Task: estimate the PBE+D3(BJ) result for As (Cmce).
Answer: B0 37 GPa
In experiments on As (R-3m), the bulk modulus is 59 GPa.

Q: What does GGA-PBEsol give for yttrium monoselenide (Fm-3m) (fixed YS cell)?
A: The B0 is 146 GPa.
In experiments on YSe (Fm-3m), the bulk modulus is 82 GPa (powder, high-pressure energy-dispersive XRD).

Q: What does PET-OMat-S (machine-learned potential) give for Zr2NbRu3Si3 (zirconium niobium ruthenium silicide) (Amm2)?
A: The B0 is 192 GPa.

Task: estimate the GGA-PBE result for Sn2Ge3Si3 (P3m1).
Answer: B0 59 GPa

Q: What does MEAM (force field) give for the Mn-Fe-Ni compound MnFeNi6 (P4/mmm)?
A: The B0 is 180 GPa.

Q: What does PET-OMat-S (machine-learned potential) give for ZrTiGe2Si2 (F222)?
A: The B0 is 116 GPa.

Q: What does SevenNet-l3i5 (machine-learned potential) give for the Pt-Cd-Ga compound Pt3Cd3Ga2 (Pmm2)?
A: The B0 is 88 GPa.

Task: estimate the GGA-PBE result for galena (lead(II) sulfide) (P = 4 GPa).
Answer: B0 70 GPa
Measurements on PbS (galena, Fm-3m) at ambient pressure find a bulk modulus of 59.3 GPa (single crystal, 298 K, from single-crystal elastic constants).

Q: What does PET-MAD-S 1.6 (machine-learned potential) give for Pb3ZnTe4 (lead zinc telluride) (Cmmm)?
A: The B0 is 41 GPa.

Q: What does PET-OMAD-S (machine-learned potential) give for Ta4VC5 (tantalum vanadium carbide) (I4/mmm)?
A: The B0 is 299 GPa.

Q: What does r²SCAN give for the W-Ru-Co compound WRu2Co (P4/mmm)?
A: The B0 is 314 GPa.

Task: estimate the DFT-LDA result for PbGe (F-43m).
Answer: B0 47 GPa

Q: What does PET-OMat-S (machine-learned potential) give for Ga2Al2Sb3As (Fmm2)?
A: The B0 is 50 GPa.

Q: What does WC give for ZrC (F-43m) (on the lattice of SnC)?
A: The B0 is 153 GPa.
In the lab, unstrained ZrC (NaCl type (B1), Fm-3m) shows a bulk modulus of 214.2 GPa (298 K, sample density 6.118 g/cm3).

Q: What does PET-OMat-S (machine-learned potential) give for Pt2VSi (platinum vanadium silicide) (P2_1/m)?
A: The B0 is 140 GPa.

Q: What does PET-OMat-S (machine-learned potential) give for Ga2AsBi (P-4m2) (remark: doubtful: the cell is unstable against strain in DFT)?
A: The B0 is 43 GPa.

Task: estimate the DFT-LDA result for rock-salt SrS (Fm-3m).
Answer: B0 60 GPa
In the lab, it shows a bulk modulus of 58 GPa.

Task: estimate the EAM (force field) result for the Ta-W-Mo compound Ta2W2Mo3 (C2/m).
Answer: B0 255 GPa

Q: What does PET-OMAD-S (machine-learned potential) give for InAl2P3 (I-4m2)?
A: The B0 is 77 GPa.

Q: What does GFN1-xTB (tight binding) give for SiGe (Pmc2_1)?
A: The B0 is 78 GPa.

Q: What does PET-OMAD-S (machine-learned potential) give for Ta2NbMoC2 (tantalum niobium molybdenum carbide) (P3m1)?
A: The B0 is 232 GPa.

Q: What does MACE-MPA-0 (machine-learned potential) give for ScGaAlN3 (P3m1)?
A: The B0 is 225 GPa.

Q: What does r2SCAN+SOC give for Ge3As4 (P-43m)?
A: The B0 is 56 GPa.

Task: estimate the r²SCAN result for KSnP (potassium tin phosphide) (P6_3mc) (fixed KSnAs cell).
Answer: B0 23 GPa

Q: What does SevenNet-0 (machine-learned potential) give for Ca2MoFeSi2 (calcium molybdenum iron silicide) (P-4m2)?
A: The B0 is 43 GPa.

Task: estimate the PET-OMat-S (machine-learned potential) result for Zr2WMo3N6 (P3m1).
Answer: B0 293 GPa

Q: What does GGA-PBE give for BTO (Pm-3m) (fixed BaSnO3 cell)?
A: The B0 is 83 GPa.
Measurements on unstrained BaTiO3 (cubic perovskite, Pm-3m) find a bulk modulus of 200 GPa.

Task: estimate the GGA-PBEsol result for BTiN2Cl (I-4m2).
Answer: B0 149 GPa

Q: What does rSCAN give for γ-CuI (F-43m)?
A: The B0 is 43 GPa.
Experimentally, it has a bulk modulus of 36.6 GPa (powder, high-pressure neutron diffraction).

Q: What does MACE-MPA-0 (machine-learned potential) give for V6PdSi (vanadium palladium silicide) (Pm-3)?
A: The B0 is 171 GPa.

Task: estimate the SevenNet-0 (machine-learned potential) result for YMoSi (P4/nmm) (remark: doubtful: the cell is unstable against strain in DFT).
Answer: B0 85 GPa

Q: What does PET-OMat-S (machine-learned potential) give for TaRuNiCo (Pmmm)?
A: The B0 is 229 GPa.